Calculated properties

1. CdI2-type ytterbium(II) iodide, temperature: 300: r²SCAN+rVV10 lattice thermal conductivity along the c axis at 300 K (BTE, r2SCAN) 0.60 W m⁻¹ K⁻¹
2. Ag2CdSnTe4 (I-4), temperature: 300: r²SCAN+rVV10 lattice thermal conductivity along the c axis at 300 K (BTE, r2SCAN) 1.11 W m⁻¹ K⁻¹
3. Mg₃SeS₂ (C2/c), temperature: 300: DFT (r2SCAN) lattice thermal conductivity along the c axis at 300 K (BTE, r2SCAN) 5.13 W m⁻¹ K⁻¹
4. CuCdAlTe₃ (C222₁), temperature: 300: DFT (r2SCAN) lattice thermal conductivity along the c axis at 300 K (BTE, r2SCAN) 4.99 W m⁻¹ K⁻¹
5. ordered Mg₀.₅Zn₀.₅S (Pna2₁), temperature: 300: DFT (r2SCAN) lattice thermal conductivity along the c axis at 300 K (BTE, r2SCAN) 13.77 W m⁻¹ K⁻¹
6. ordered Cd₀.₂Zn₀.₈Se (I-4), temperature: 300: r²SCAN+rVV10 lattice thermal conductivity along the c axis at 300 K (BTE, r2SCAN) 7.95 W m⁻¹ K⁻¹
7. GeSeS (I212121), temperature: 300: DFT (r2SCAN) lattice thermal conductivity along the c axis at 300 K (BTE, r2SCAN) 5.74 W m⁻¹ K⁻¹, increase in κ_L from natural abundance to isotopically pure at 300 K in r2SCAN 3.3 %
8. ZnAl₂GeN₄ (Pmn2₁), temperature: 300: DFT (r2SCAN) lattice thermal conductivity along the c axis at 300 K (BTE, r2SCAN) 78.99 W m⁻¹ K⁻¹
9. chalcopyrite copper indium telluride, temperature: 300: r²SCAN+rVV10 lattice thermal conductivity along the c axis at 300 K (BTE, r2SCAN) 8.01 W m⁻¹ K⁻¹ [observed: thermal conductivity 5.4 W/(m K) (300 K)]
10. ordered Mg₀.₄Cd₀.₆Se (Cmc2₁), temperature: 300: r²SCAN+rVV10 lattice thermal conductivity along the c axis at 300 K (BTE, r2SCAN) 3.66 W m⁻¹ K⁻¹
11. Zn2SiTe4 (I-4), temperature: 300: DFT (r2SCAN) lattice thermal conductivity along the c axis at 300 K (BTE, r2SCAN) 4.17 W m⁻¹ K⁻¹
12. KIrSe2 (R-3m), temperature: 300: DFT (r2SCAN) lattice thermal conductivity along the c axis at 300 K (BTE, r2SCAN) 2.16 W m⁻¹ K⁻¹